EuNi2Cu3Cd (space group #62) was studied in PBE+U, where its maximum site-projected spin moment equals 6.690 μ_B. RbKNiF4 (space group #123) was studied in r²SCAN, where its maximum site-projected spin moment equals 1.740 μ_B. Within HSE06, chromium(III) selenide (space group #148) is found to have a maximum site-projected spin moment of 2.995 μ_B. In the lab, it shows an ordered moment of 2.6 μB (for Cr, 6.5 K, quoted from the magnetic structure study of Adachi et al.). Within LDA, manganese selenide (space group #26) (-1% uniaxial strain along [100]) is found to have a maximum site-projected spin moment of 3.728 μ_B, a strain energy Es of 0.287 meV atom⁻¹ and an applied uniaxial stress (σ > 0 for tension) of -0.396 GPa. Within PBE, RhCu2 (space group #139) (remark: doubtful) is found to have a maximum site-projected spin moment of 0.211 μ_B. SnReS2Se2 (space group #8) was studied in rVV10 (remark: doubtful), where its maximum site-projected spin moment equals 0.568 μ_B. BaMnS3 (space group #194) (spins alternating (0001) planes) was studied in PBEsol, where its maximum site-projected spin moment equals 2.969 μ_B. Within PBE+U, Eu3Cu4Ga7 (space group #12) is found to have a maximum site-projected spin moment of 6.730 μ_B. TaCo7 (space group #123) (on the lattice of MnCo7) was studied in PBEsol, where its maximum site-projected spin moment equals 1.657 μ_B. ilmenite-type SnMnO3 (space group #148) (at 7.5 GPa) was studied in r2SCAN+rVV10, where its maximum site-projected spin moment equals 4.491 μ_B. Cu2FeMo2O8 (space group #2) was studied in r²SCAN, where its maximum site-projected spin moment equals 3.630 μ_B. Tl4VSnF12 (space group #164) was studied in PBE, where its maximum site-projected spin moment equals 0.935 μ_B. Within PBE, VPt2Ni (space group #11) is found to have a maximum site-projected spin moment of 0.010 μ_B. Within r²SCAN, SbVO3F (space group #14) is found to have a maximum site-projected spin moment of 1.060 μ_B. Within LDA+U, CoNiF4 (space group #65) (+3.6% biaxial strain in the (001) plane, other dimensions held) is found to have a maximum site-projected spin moment of 2.712 μ_B, a strain energy Es of -67.22 meV atom⁻¹ and a mean in-plane stress (negative in compression) of 8.135 GPa. Sr2SnFeO6 (space group #225) was studied in HSE06, where its maximum site-projected spin moment equals 3.746 μ_B. Within r²SCAN, SrMg3Ni2O6 (space group #8) is found to have a maximum site-projected spin moment of 1.610 μ_B. Within PBE+U, Sr2Lu2MnO6 (space group #64) is found to have a maximum site-projected spin moment of 4.300 μ_B. Na2SnMn3O8 (space group #36) was studied in r²SCAN, where its maximum site-projected spin moment equals 3.760 μ_B. LiCo3Pt4O12 (space group #204) was studied in r²SCAN, where its maximum site-projected spin moment equals 2.320 μ_B. Cs6CoZnCl10 (space group #121) was studied in PBEsol, where its maximum site-projected spin moment equals 2.316 μ_B. A 2D sheet of CrGaS2Cl2 was studied in PBEsol+U, where its maximum site-projected spin moment equals 3.207 μ_B. Within PBEsol, CuCrOS (space group Pm) is found to have a maximum site-projected spin moment of 2.709 μ_B. Within r²SCAN, Li2TaOsO6 (space group #146) is found to have a maximum site-projected spin moment of 1.386 μ_B. CdMn2ZnTe4 (space group #160) (+1.6% uniaxial strain along [11-20]) was studied in SCAN, where its maximum site-projected spin moment equals 4.441 μ_B. Within PBE+U, NaLiNi2F7 (space group #12) is found to have a maximum site-projected spin moment of 2.340 μ_B. Within PBE, 3R-cuprous chromite (at 6 GPa) (remark: doubtful) is found to have a maximum site-projected spin moment of 1.698 μ_B. Experimentally, CuCrO2 (R-3m) has an ordered moment of 2.8 μB (for Cr, give or take 0.2, the largest moment of an elliptical helix, at 5 K, by neutron diffraction, on a single crystal). Within PBE+U, barium iron niobate (space group #225) is found to have a maximum site-projected spin moment of 4.290 μ_B. VAl3O6 (space group #146) was studied in PBE, where its maximum site-projected spin moment equals 1.497 μ_B. Zr2CoAsP (space group #194) was studied in PBE, where its maximum site-projected spin moment equals 0.480 μ_B. Within AM05+U, MnAl2Te4 (space group #42) is found to have a maximum site-projected spin moment of 4.497 μ_B. KBa2V3O10 (space group #123) was studied in PBE+U, where its maximum site-projected spin moment equals 0.000 μ_B.